DFT results

- Ca3(PO4)2 (R-3m): r²SCAN K_0 113 GPa; vs measured: bulk modulus = 100.2 GPa (powder, 300 K, synchrotron XRD in diamond-anvil cell to 40 GPa)